Calculated properties

NiAuSn8 (C222), +3% uniaxial strain along [001]; PBE; mean atomic volume 25.3 Å³ per atom
ordered Ga0.75Al0.25As (No. 115), +1% biaxial strain parallel to (001); PBEsol; ΔE vs. the undeformed cell 1.496 meV atom⁻¹; mean biaxial stress (tension positive) 1.079 GPa
Ti2BiAlO6 (P4/mmm), at 10 GPa; PBE; density of states N(E) averaged over approximately E_F ± 0.2 eV 0.087 states/eV per atom
Al2Co2Bi2O9 (No. 55); PBE+U; unit-cell edge length a 7.709 angstrom; b lattice parameter 8.148 angstrom; c lattice constant 5.807 angstrom
Al4NPSb2 (No. 160), pressurized to 0.5 GPa; PBEsol; density of states N(E) averaged over approximately E_F ± 0.2 eV 0.195 states/eV per atom
PtSr4O6 (No. 167), +1% [1-100] uniaxial strain; PBEsol; unit-cell edge length a 9.760 angstrom; c lattice constant 11.84 angstrom; density 6.590 g/cm^3; mean nearest-neighbor separation 2.239 angstrom; smallest first-neighbour distance of strontium 2.448 angstrom; largest Sr–ligand distance in the first coordination shell 2.785 angstrom [experimental value: unstrained PtSr4O6 (K4CdCl6 type, R-3c): a = 9.748, c = 11.879 Å]
hexagonal cadmium telluride; bond-order (force field); elastic stiffness c44 14.11 GPa; Poisson's ratio ν_H in the Hill approximation 0.313; longitudinal wave velocity of the polycrystalline aggregate 3.151 km s⁻¹; polycrystalline shear wave velocity 1.644 km s⁻¹; elastic-constant Debye temperature T_D 168.8 K [experimental value: CdTe (F-43m): Debye temperature = 164 K (from elastic constants); CdTe (zincblende, F-43m): Poisson's ratio = 0.41, longitudinal speed of sound = 3.4 km/s (300 K), transverse speed of sound = 1.7 km/s (300 K)]
CsCl-type cesium bromide, pressurized to 2 GPa; PBE+D3(BJ); theoretical lowest direct bandgap 4.785 eV [experimental value: CsBr (Pm-3m) at ambient pressure: band gap = 7.3 eV]
SbAlPAs (No. 160); PET-OMat-S (machine-learned potential); elastic stiffness c11 90.47 GPa; elastic stiffness c12 31.73 GPa; elastic stiffness c13 4.26 GPa; elastic stiffness c33 22.91 GPa; elastic stiffness c44 -4.25 GPa
CsTlSnF6 (P3m1); MS2 (remark: doubtful: it includes the strain energy of another functional's geometry); formation energy from the elements -2.42 eV atom⁻¹
Pb3Ge (No. 12); LDA; formation energy from the elements 0.13 eV atom⁻¹
TiPtLa2S6 (No. 225); PBE; formation energy from the elements -1.21 eV atom⁻¹
Sc6InAlN8 (Pmmm), +0.75% uniaxial strain along [100]; PET-OMat-S+D3(BJ) (machine-learned potential); mean atomic volume 11.1 Å³ per atom
SnCsBr2I (No. 38), -2% [001] uniaxial strain; PET-MAD-S 1.6 (machine-learned potential); mean atomic volume 41.9 Å³ per atom
InNaF4 (No. 166); PBE (remark: doubtful); lowest zone-center optical phonon frequency (negative if imaginary) 125.6 cm^-1
ordered NiGe0.5Si0.5 (No. 31), -1% biaxial strain parallel to (001); PET-OMat-S (machine-learned potential); ΔE vs. the undeformed cell 1.725 meV atom⁻¹; mean biaxial stress (tension positive) -2.180 GPa